At the HSE12 level, SnGe [C2/m] (at 2 GPa) (remark: doubtful) shows a calculated smallest direct gap of 0.442 eV.
According to HSE06, Ba2HfS4 [I4/mmm] has a calculated smallest direct gap of 1.780 eV and a median energy of the optical transitions of 6.368 eV.
At the PBEsol level, BaLaCuSe3 [Cmcm] (on the lattice of BaYCuSe3) shows a calculated smallest direct gap of 1.262 eV.
According to HSE06, TiLi₂N₂ [P3̄m1] has a calculated smallest direct gap of 2.631 eV.
At the HSE06 level, SnGeSe4 [P-42c] shows a calculated smallest direct gap of 1.229 eV.
At the GLLB-SC level, yttrium oxytelluride (Y₂O₂Te) [I4/mmm] (ε_[100] = -0.8%, uniaxial) shows a calculated smallest direct gap of 3.451 eV.
At the HSE06 level, Zn₂CdMg₂Te₅ [I4̄m2] shows a calculated smallest direct gap of 2.274 eV.
At the LDA level, MgZn2Se2Te [Cmc21] shows a calculated smallest direct gap of 0.883 eV.
At the HSE06+D3(BJ) level, BeTe [P4/nmm] shows a calculated smallest direct gap of 2.591 eV. When BeTe (F-43m) is measured, the smallest direct gap is 4.1 eV (298 K).
At the HSE06 level, C [Fd-3m] (+3.38% shear strain between [001] and [110]) shows a calculated smallest direct gap of 6.455 eV, an energy relative to the unstrained cell of 12.09 meV/atom and a shear stress of 20.56 GPa. Measurements on unstrained C (diamond, Fd-3m) find a smallest direct gap of 7.3 eV (Γ25'v to Γ15c).
According to mTASK, Zn₂BeMgS₄ [R3m] has a calculated smallest direct gap of 4.826 eV.
At the LDA level, Hg₂BeMgS₄ [I4̄2m] shows a calculated smallest direct gap of 1.035 eV.
According to PBEsol, Pb₃HgS₃Se [R3m] has a calculated smallest direct gap of 0.480 eV.
At the mBEEF level, In3Ga2AlAs6 [C222] shows a calculated smallest direct gap of 0.558 eV.
According to LDA, LuBS₃ [C2/m] has a calculated smallest direct gap of 1.318 eV.
At the HSEsol level, GaAgSe₂O₈ [C2/m] (ε_biax = -3% in the (001) plane, all other strains zero) shows a calculated smallest direct gap of 3.409 eV.
According to HSE06+D3(BJ), elemental nitrogen (N) [Immm] (pressurized to 6 GPa) has a calculated smallest direct gap of 8.889 eV. When N2 (Pa-3) is measured, the optical gap is 8.5 eV (film, 6 K, VUV absorption).
At the LDA level, CaRbAs [P4/nmm] shows a calculated smallest direct gap of 1.531 eV.
According to HSE06, RbO₄Cl [I4̄2m] has a calculated smallest direct gap of 7.682 eV.
According to r²SCAN, InAlPAs [R3m] (+1% biaxial strain in the (0001) plane, other dimensions held) has a calculated smallest direct gap of 1.609 eV.
At the r²SCAN level, Pb₅Se₄Te [R3̄m] (pressurized to 2 GPa) shows a calculated smallest direct gap of 0.638 eV.
At the r²SCAN level, Ag₃LiI₄ [I4̄2m] (biaxially strained by +2% in the (001) plane) shows a calculated smallest direct gap of 2.382 eV.
According to PBEsol, InAsO3 [R3m] has a calculated smallest direct gap of 3.067 eV.
At the HSE06 level, In2Al2P3As [P-4m2] shows a calculated smallest direct gap of 1.891 eV.